Simulation summary

AlSb (space group P4/mmm, tetragonal) was studied in PBE, where its volume per atom equals 24.5 A^3/atom. In the lab, AlSb (F-43m) shows a volume of 28.86 Å³/atom (diffraction).

MnCoNi (space group P3m1, trigonal) (+1.5% biaxial strain parallel to (0001)) was studied in PBEsol, where its volume per atom equals 10.4 A^3/atom.

Ru (space group Fm-3m) was studied in r2SCAN, where its volume per atom equals 13.6 A^3/atom. Experiment gives Ru (P63/mmc) a volume of 13.57 Å³/atom (diffraction).

Cd6ZnS7 (space group I-4m2, tetragonal) was studied in Stillinger-Weber (force field), where its volume per atom equals 24.0 A^3/atom.

NbMoN2 (space group P-6, hexagonal) was studied in PBEsol, where its volume per atom equals 10.9 A^3/atom.

Ba2Bi2Te5 (space group P-3m1, trigonal) was studied in r2SCAN+rVV10, where its volume per atom equals 38.9 A^3/atom.

Within PBE, CsInOS (space group Pmm2, orthorhombic) is found to have a volume per atom of 27.9 A^3/atom.

Within MACE-MPA-0 (machine-learned potential), GaAlNAs (space group P3m1, trigonal) (under uniaxial strain of +2.4% in the [11-20] direction) is found to have a volume per atom of 16.3 A^3/atom.

ZrSiO4 (space group P21/c) was studied in PBEsol, where its volume per atom equals 10.0 A^3/atom. As measured, ZrSiO4 (I41/amd) has a volume of 10.90 Å³/atom (diffraction).

Ga6P2As3Sb (space group Cm, monoclinic) was studied in GFN1-xTB (tight binding), where its volume per atom equals 24.2 A^3/atom.

Within LDA, WMo2ReTe8 (space group Pmm2) is found to have a volume per atom of 24.1 A^3/atom.

Within PET-OMat-S (machine-learned potential), Pb3Zn3TeS2Se3 (space group P31m, trigonal) is found to have a volume per atom of 30.3 A^3/atom.

GeTi2O6 (space group C222) was studied in SevenNet-0 (machine-learned potential), where its volume per atom equals 19.2 A^3/atom.

Within SevenNet-0 (machine-learned potential), cubic ZrO2 (space group Fm-3m) (at 5 GPa) is found to have a volume per atom of 11.1 A^3/atom. When ZrO2 (Fm-3m) at ambient pressure is measured, the volume is 11.34 Å³/atom (diffraction).

Within PET-OMAD-S (machine-learned potential), B20 NiSi (space group P213) is found to have a volume per atom of 11.2 A^3/atom. Experiment gives NiSi (Pnma) a volume of 12.15 Å³/atom (diffraction).

Ba2SrTi3O9 (space group Pm, monoclinic) (+1.2% biaxial strain parallel to (001)) was studied in rigid-ion Morse (force field) (remark: doubtful), where its volume per atom equals 12.7 A^3/atom.

PdNi3Ge2Si2 (space group Pm, monoclinic) was studied in SevenNet-l3i5 (machine-learned potential), where its volume per atom equals 13.7 A^3/atom.

Within PBE, AgLiSO4 (space group P63) is found to have a volume per atom of 13.4 A^3/atom.

SiGe2N4 (space group P2_1/m, monoclinic) (at p = 8 GPa) was studied in PBEsol, where its volume per atom equals 11.3 A^3/atom.

W6PtAl (space group Pm-3, cubic) was studied in PBE, where its volume per atom equals 15.8 A^3/atom.

Within LDA, SnSb (space group P6/mmm, hexagonal) (at p = 3 GPa) is found to have a volume per atom of 25.7 A^3/atom. Experimentally, SnSb (Fm-3m) at ambient pressure has a volume of 28.79 Å³/atom (diffraction).

SrCdOS (space group R3m, rhombohedral) (at p = 4 GPa) was studied in PBE, where its volume per atom equals 18.8 A^3/atom.

fcc Pd (at p = 10 GPa) was studied in PET-OMat-S (machine-learned potential), where its volume per atom equals 14.5 A^3/atom. As measured, Pd (Fm-3m) at ambient pressure has a volume of 14.75 Å³/atom (diffraction).

Within r2SCAN, half-Heusler ScNiBi is found to have a volume per atom of 20.0 A^3/atom.

Within PBEsol, In2Ga2AlSb5 (space group C222) (remark: doubtful: it relaxed to a cell whose proportions differ from the given one's by over 8%) is found to have a volume per atom of 31.1 A^3/atom.

Within rev-vdW-DF2, WMoSeTe3 (space group P3m1, trigonal) is found to have a volume per atom of 24.1 A^3/atom.

Within GFN1-xTB (tight binding), InGaN2 (space group P3m1) (-1.5% biaxial strain in the (11-20) plane) is found to have a volume per atom of 14.7 A^3/atom.

TaNbC (space group P3m1, trigonal) (+3% biaxial strain parallel to (11-20)) was studied in PBE, where its volume per atom equals 14.7 A^3/atom.

Within PBE+D3(BJ), VPtSe4 (space group C2/m, monoclinic) is found to have a volume per atom of 20.0 A^3/atom.

Within PET-OMat-S (machine-learned potential), Li4MnCo3O8 (space group R-3m, rhombohedral) is found to have a volume per atom of 8.4 A^3/atom.

ordered ZnS0.8Se0.2 (space group R3m, rhombohedral) (under uniaxial strain of -0.5% in the [1-100] direction) was studied in PBEsol, where its volume per atom equals 19.8 A^3/atom.

CuAgInSn (space group P3m1) (+2% biaxial strain in the (10-10) plane) was studied in MACE-MPA-0 (machine-learned potential), where its volume per atom equals 22.9 A^3/atom.